According to BEEF-vdW, C2H6N4Se2 [P21/c] (at 4.5 GPa) has a volume of 10.2 Å³ per atom.
According to HSE06, Mn2SbBi [R-3m] has a calculated band gap of 0.00 eV.
At the HSE06 level, WCr2PtC [P4/mmm] shows a density of states within about 0.4 eV of the Fermi level of 0.389 states/eV per atom and a largest spin moment on one atom of 2.356 μB.
According to GGA-PBEsol, Ag3CrF7 [Cm] has a calculated band gap of 0.00 eV.
According to PET-OMat-S (machine-learned potential), ZrMn2Zn3 [P4/mmm] (-3% biaxial strain in the (001) plane, other dimensions held) has an energy relative to the unstrained cell of 17.80 meV/atom and a mean in-plane stress, positive in tension of -6.629 GPa.
At the HSE06 level, LaAlS3 [R-3c] (remark: doubtful: the cell is unstable against strain in DFT) shows an elastic constant C44 of 29.33 GPa, a Poisson's ratio (Hill average) of 0.339, a longitudinal speed of sound in a polycrystal of 5.555 km/s, a transverse speed of sound in a polycrystal of 2.744 km/s and an elastic Debye temperature of 336.2 K.
According to HSE06, K2ScTlI6 [R3] has a calculated smallest direct gap of 3.360 eV.
According to HSE06, Cd5HgS3TeSe2 [Cm] (under biaxial strain of -1.6% in the (001) plane) has a calculated smallest direct gap of 1.032 eV, an energy relative to the unstrained cell of 3.441 meV/atom and a mean in-plane stress, positive in tension of -1.119 GPa.
According to HSE06, Sr2Ca2Bi2Se [I4/mmm] (at 1 gigapascals) has an onset of strong absorption (10 per μm) of 1.612 eV, a reflectance at 589 nm of 36.91 %, a refractive index at 589 nm of 3.776, an extinction coefficient at 589 nm of 1.062, a refractive index at 193 nm of 0.946 and an extinction coefficient at 193 nm of 1.504.
According to PBEsol+SOC, CoNiAl2 [P4/mmm] has a calculated band gap of 0.00 eV.
According to MACE-MPA-0 (machine-learned potential), GaAl6NAs6 [Cm] has a bulk modulus of 76 GPa.
According to HSE06, Cr3C2 [Pnma] (at 1.5 GPa) has a volume of 8.4 Å³ per atom. Experimentally, Cr3C2 (Pnma) at ambient pressure has a volume of 8.98 Å³/atom (diffraction).
According to MACE-MPA-0 (machine-learned potential), Fe7Al [I4/mmm] (remark: without LO-TO splitting) has a highest zone-center phonon frequency of 333 cm⁻¹.
According to GGA-PBEsol, Pt4Cu3Al [I4/mmm] has a bulk modulus of 223 GPa.
According to r²SCAN, L12 LuPd3 has a density of 12.30 g/cm³, a mean distance to the nearest neighbour of 2.868 Å, a lattice constant a of 4.056 Å and a mean distance from the Lu site to its 12 nearest neighbours of 2.868 Å. In experiments on LuPd3 (Pm-3m), a = 4.029 Å (diffraction).
At the MACE-MPA-0 (machine-learned potential) level, AgRu7 [Fm-3m] shows a formation energy of 0.39 eV per atom.
According to MACE-MPA-0 (machine-learned potential), ordered Hf0.5Zr1.5NiGeSi [Cm] (under biaxial strain of -3% in the (010) plane) has an energy relative to the unstrained cell of 25.27 meV/atom and a mean in-plane stress, positive in tension of -8.444 GPa.
At the rev-vdW-DF2 level, Hf2Sn3S6Se4 [P3m1] shows a mean electron effective mass of 0.54 electron masses.
At the HSE06 level, LaZn3O4 [Pm-3n] shows a volume of 12.6 Å³ per atom.
According to EAM (force field), Ta2MoCo9 [R3m] has a shear modulus (Hill average) of 55.50 GPa, a Young's modulus (Hill average) of 152.1 GPa, an elastic constant C11 of 277.7 GPa, an elastic constant C12 of 191.3 GPa, an elastic constant C13 of 125.5 GPa and an elastic constant C33 of 316.3 GPa.
According to rVV10, Ru2Co2Ag [I4mm] (on the lattice of Ru2Co2Cu) has a net magnetic moment of 0.15 μB per atom.
At the GGA-PBEsol level, InGa5P6 [Pmm2] shows a lattice constant a of 3.893 Å, a lattice constant b of 11.71 Å, a lattice constant c of 5.504 Å, a density of 4.298 g/cm³, a mean distance to the nearest neighbour of 2.368 Å and a shortest distance from In to its first shell of neighbours of 2.497 Å.
At the GGA-PBEsol level, ordered Ga0.2Al0.8As0.4Sb0.6 [I-4m2] shows a volume of 26.6 Å³ per atom.
At the MACE-MPA-0 (machine-learned potential) level, Ca3Ir2O6 [R-3c] shows a shear modulus (Hill average) of 19.36 GPa, a Young's modulus (Hill average) of 53.96 GPa, an elastic constant C11 of 95.43 GPa, an elastic constant C12 of 61.03 GPa, an elastic constant C13 of 73.19 GPa and an elastic constant C33 of 211.1 GPa.